DFT results

Q: What does r²SCAN+D3(BJ) give for γ-In2S3 [P-3m1]?
A: The calculated bandgap energy is 0.82 eV.
Experimentally, In2S3 (γ, P-3m1) has an optical gap of 1.88 eV (300 K, As-doped, absorption).

Task: estimate the DFT-PBEsol result for the (10$\bar{1}$0) facet of Nb$_2$N$_3$ [P$\bar{3}$m1, no. 164] (10.4 Å film).
Answer: average DOS within approximately ±0.2 eV of the Fermi level 0.305 states/eV per atom

Task: estimate the DFT-PBEsol result for the (1 0 1) facet of iron digermanide [I4/mcm, no. 140] (3.7 Å film) (remark: not the ground state).
Answer: magnetization M 0.56 μ_B/atom

Q: What does rigid-ion Morse (force field) give for Ni4SiGeO8 [F-43m]?
A: The transverse sound velocity v$_t$ of the polycrystalline aggregate is 4.181 km s⁻¹ and the elastic Debye temperature θ$_D$ is 647.9 K.

Task: estimate the DFT-PBE result for the (0001) facet of layered hexagonal aluminum nitride [P6$_3$/mmc, no. 194] (14.6 Å film).
Answer: average distance from each atom to its closest neighbor 1.915 Å, geometric slab thickness excluding atomic radii 12.67 Å and smallest interatomic separation 1.914 Å

Q: What does DFT-r2SCAN give for the (0 1 0) facet of In$_3$PAsSb [Imm2, no. 44] (10.9 Å film)?
A: The ionization potential (IP) is 4.86 eV.

Task: estimate the DFT-PBE result for the (1 1 0) facet of LiSi$_2$N$_3$ [Cmc2$_1$, no. 36] (9.2 Å film).
Answer: calculated bandgap energy 3.60 eV
Experimentally, bulk LiSi2N3 (Cmc21) has a band gap of 6.4 eV (powder).

Task: estimate the DFT-PBE result for KLaTi$_2$O$_6$ [Fm$\bar{3}$m, no. 225] (remark: doubtful).
Answer: directional harmonic mean hole mass ⟨1/m$_h$*⟩⁻¹ 1.265 m0

Task: estimate the DFT (LDA) result for a two-dimensional crystal of TaMoSe$_4$ [Pmmn, no. 59] (1 layer).
Answer: average DOS within approximately ±0.2 eV of the Fermi level 0.613 states/eV per atom

Q: What does DFT (LDA) give for the (1 0 0) facet of TiNbSi$_4$ [Pmma, no. 51] (3.6 Å film)?
A: The average DOS within approximately ±0.2 eV of the Fermi level is 0.719 states/eV per atom.

Q: What does PBE+D3(BJ) give for Al$_2$Cu [P$\bar{3}$m1, no. 164]?
A: The average DOS within approximately ±0.4 eV of the Fermi level is 0.269 states/eV per atom.

Task: estimate the DFT (LDA) result for vanadium nitride [F$\bar{4}$3m, no. 216].
Answer: lattice parameter a 4.356 Å, theoretical density 5.220 g cm⁻³, average distance from each atom to its closest neighbor 1.886 Å and smallest interatomic separation 1.886 Å
In experiments on VN (cubic, Fm-3m), the density is 6.11 g/cm³.